compound & symmetry & case & observed & functional & remark & result \\
\hline
Zn3Pb & Pm-3m & - & - & DFT-PBEsol & - & formation energy 0.23 eV/atom \\
TiVSi$_4$ & C2 & substitutional Mn impurity at the Ti site (Mn$_{Ti}$), site fraction 1/6 & - & DFT-PBEsol & - & substitution energy 1.71 eV \\
Li$_3$Bi & - & (0001) thin film, about 8 Å thick, with sodium in place of the outermost lithium & - & HSE03 & - & computed band gap 0.35 eV \\
AuAlO$_2$ & R-3m & - & - & MACE-MPA-0 (machine-learned potential) & - & shear modulus (Hill average) 72.19 GPa; Young's modulus (Hill average) 189.2 GPa; elastic constant C11 271.4 GPa; elastic constant C12 103.7 GPa; elastic constant C13 86.13 GPa; elastic constant C33 419.9 GPa \\
WP & P63mc & (10-10) surface, 5.2 Å film & - & DFT-PBEsol & - & density of states within about 0.4 eV of the Fermi level 0.577 states/eV per atom \\
hexagonal-diamond Ge & P63/mmc & - & Ge (Fd-3m): volume 22.64 Å³/atom (298 K, diffraction) & SevenNet-0 (machine-learned potential) & - & volume 23.8 Å³/atom \\
Co$_2$Pd$_3$PtNi$_2$ & Amm2 & - & - & DFT-PBEsol & - & density of states within about 0.4 eV of the Fermi level 1.332 states/eV per atom; spin polarisation near the Fermi level -59.94 %; largest spin moment on one atom 1.908 μB; energy of mixing from CoPt2Ni and CoPd2Ni in the Cmmm structure -5.469 meV/atom \\
LaRu$_2$Al$_2$B & P4/mmm & substitutional C impurity at the B site (CB), 25% C doping & - & DFT (r2SCAN) & - & density of states within about 0.4 eV of the Fermi level 0.357 states/eV per atom \\
BiSbNb$_2$Cl$_{16}$ & C2 & - & - & MACE-MPA-0+D3(BJ) (machine-learned potential) & - & shear modulus (Hill average) 4.26 GPa; Young's modulus (Hill average) 11.11 GPa; highest zone-centre vibration of the computed cell 393.2 cm⁻¹; energy of mixing from BiNbCl8 and SbNbCl8 in the P2 structure -0.145 meV/atom; Poisson's ratio (Hill average) 0.305 \\
Zr2Ir & I4/mcm & (101) surface, 8.5 Å film & - & DFT (LDA) & - & density of states within about 0.2 eV of the Fermi level 1.080 states/eV per atom \\
NbRu$_2$Al & P4/mmm & (110) facet, 8.8 Å thick layer & - & DFT-PBEsol & doubtful: it includes the strain energy of another functional's geometry & surface energy 2.51 J/m2 \\
InAuNiSn & P3m1 & (11-20) facet, 8.3 Å thick layer & - & PET-OMat-S (machine-learned potential) & - & surface energy 0.78 J/m2 \\
TaNb$_5$N$_6$ & R32 & - & - & DFT (r2SCAN) & - & formation energy -1.38 eV/atom \\
trigonal Te & - & neutral Te vacancy (VTe), 27-atom supercell, referenced to the pure elements & Te (P3121): vacancy formation energy 0.8 eV (single crystal, approximate, from quenched-in acceptor concentration attributed to vacancies, quenching) & r²SCAN+rVV10 & doubtful: it includes the strain energy of another functional's geometry & formation energy 1.22 eV \\
ordered CdS₀.₂₅Se₀.₂₅Te₀.₅ & #6 & neutral point defect Vac_Te (site 1 of 2), pure-element reservoirs, 32-atom supercell & - & DFT-PBEsol & - & formation energy 1.72 eV \\
AgBiOCl$_2$ & Cmcm & two-dimensional crystal, layer count 2 & - & DFT (LDA) & doubtful: the cells may differ in a second way, such as a distortion that only some of them made, so their differences needn't come from the stated change & computed band gap 0.81 eV \\
SnSe$_2$ & - & substitutional Br impurity at the Se site (BrSe) in a sheet, 12.5% Br doping & - & r²SCAN+rVV10 & doubtful & work function 5.23 eV \\
alpha-SnO & P4/nmm & sheet, 4 layers & SnO (P4/nmm): ionisation energy 4.65 eV (film, p-type, measured in air, photoelectron spectroscopy in air) & r²SCAN+rVV10 & - & ionization energy 4.31 eV \\
C54 TiGe$_2$ & Fddd & (010) facet, 8.5 Å thick layer & - & vdW-DF2 & - & density of states within about 0.2 eV of the Fermi level 0.581 states/eV per atom \\
TiSiO$_4$ & Pmn2$_1$ & - & - & DFT (r2SCAN) & - & computed smallest direct gap 2.041 eV \\
MgZn$_2$Te$_3$ & P3m1 & neutral Zn vacancy (VZn) (site 1 of 2), 24-atom supercell, referenced to the pure elements & - & DFT-PBEsol & - & formation energy 2.38 eV \\
hexagonal close-packed Tc & - & - & volume 14.30 Å³/atom (diffraction) & DFT-PBE & - & volume 14.4 Å³/atom \\
Al$_2$In$_6$Sb$_7$As & Cm & - & - & PET-OMAD-S (machine-learned potential) & - & longitudinal speed of sound in a polycrystal 3.675 km/s; transverse speed of sound in a polycrystal 1.980 km/s; elastic Debye temperature 206.8 K \\
BiSb3O4Br4 & - & Pb substituting for Sb (site 2 of 2) in a sheet, 1 in 6 & - & DFT-PBEsol & doubtful & work function 6.52 eV \\
Al$_2$GeSiO$_7$ & Cm & (010) facet, 3.9 Å thick layer & - & DFT (r2SCAN) & doubtful: the cell's symmetry or starting geometry may have kept it from a lower structure & surface energy 2.38 J/m2 \\
CoNiCu & P3m1 & (11-20) surface, 3.7 Å film & - & DFT-PBEsol & - & net magnetic moment 0.86 μB/atom \\
S & P3$_2$21 & Se substitutional (SeS), site fraction 1/27 & - & PBE+D3(BJ) & doubtful: it includes the strain energy of another functional's geometry & substitution energy 0.31 eV \\
In$_3$Al$_2$GaS$_2$Se$_4$ & Cm & - & - & PBE+D3(BJ) & - & hole mass (harmonic mean over directions) 0.306 m_e; energy of mixing from In3Ga3S2Se4 and In3Al3S2Se4 in the Cm structure -0.858 meV/atom \\
GeHfO4 & P63mc & Bi substituting for Ge, 1 in 6 & - & DFT-PBEsol & - & computed widest gap near the Fermi level 3.356 eV; computed gap between filled and empty levels 0.456 eV \\
ordered In$_{0.2}$Al$_{0.8}$Sb & P1 & neutral Al vacancy (VAl) (site 3 of 4), 30-atom supercell & - & AM05 & - & largest spin moment on one atom 0.174 μB \\
Sn$_3$ZnO$_4$ & I4mm & - & - & PBE+D3(BJ) & - & volume 17.1 Å³/atom \\
TiNbO4 & I-4m2 & (100) surface, 3.9 Å film & - & DFT (r2SCAN) & doubtful: it includes the strain energy of another functional's geometry & surface energy 0.70 J/m2 \\